AlSc2Zr (space group P4/mmm) | DFT-PBEsol | bulk modulus: 78 GPa
Cu2HgBr2I2 (space group P1) | PET-OMat-S (machine-learned potential) | Hill shear modulus: 7.73 GPa | VRH Young's modulus: 20.01 GPa | ν_VRH: 0.295 | longitudinal sound velocity vl (polycrystalline): 2.201 km/s | isotropic aggregate VS: 1.186 km/s | Debye temperature from elastic wave velocities: 124.1 K
Li3Te2 (space group P4mm) | optB88-vdW | D(E) averaged from about 0.2 eV below to about 0.2 eV above EF: 0.397 states/eV per atom
NbZrCGe (space group P-6m2) | MACE-MPA-0 (machine-learned potential) | cell volume per atom: 15.4 Å³ per atom
GaAl3PAs3 (space group Amm2), +3% equibiaxial strain in (001) | PBEsol+D3(BJ) | cell volume per atom: 22.3 Å³ per atom
NaCdPO4 (space group I-4) | DFT (r2SCAN) | static εr: 5.7
Rh3CuAl2 (space group P4/mmm) | DFT-PBEsol | D(E) averaged from about 0.2 eV below to about 0.2 eV above EF: 0.521 states/eV per atom | Hill shear modulus: 101.1 GPa | VRH Young's modulus: 261.9 GPa | c11: 314.9 GPa | c12: 162.4 GPa | c13: 165.8 GPa
Sn2PbSi5 (space group P-42m), uniaxially strained by -2.25% along [001] | hybrid DFT (HSE06) | cell volume per atom: 25.4 Å³ per atom
hexagonal Sb2Te (space group P-3m1), +1.5% (10-10) biaxial strain, out-of-plane dimension fixed | r²SCAN+D3(BJ) | ⟨dNN⟩: 2.983 Å | smallest first-neighbour distance of antimony: 2.915 Å | maximum distance from Sb to its first-shell neighbors: 3.185 Å
wurtzite BP (space group P63mc), [0001] axis strained by -3.6%, remaining dimensions unchanged | QSGW | calculated band gap Eg: 1.87 eV [experiment: unstrained BP (F-43m): band gap 2.0 eV (300 K)]
ZrTiTe4 (space group P2/m), -3% uniaxial strain along [001], other dimensions held | r²SCAN+D3(BJ) (remark: without LO-TO splitting) | highest phonon wavenumber at q = 0 (without LO–TO splitting): 254 1/cm
CsCl-type FeAl | hybrid DFT (HSE06) | net spin moment: 1.25 Bohr magnetons per atom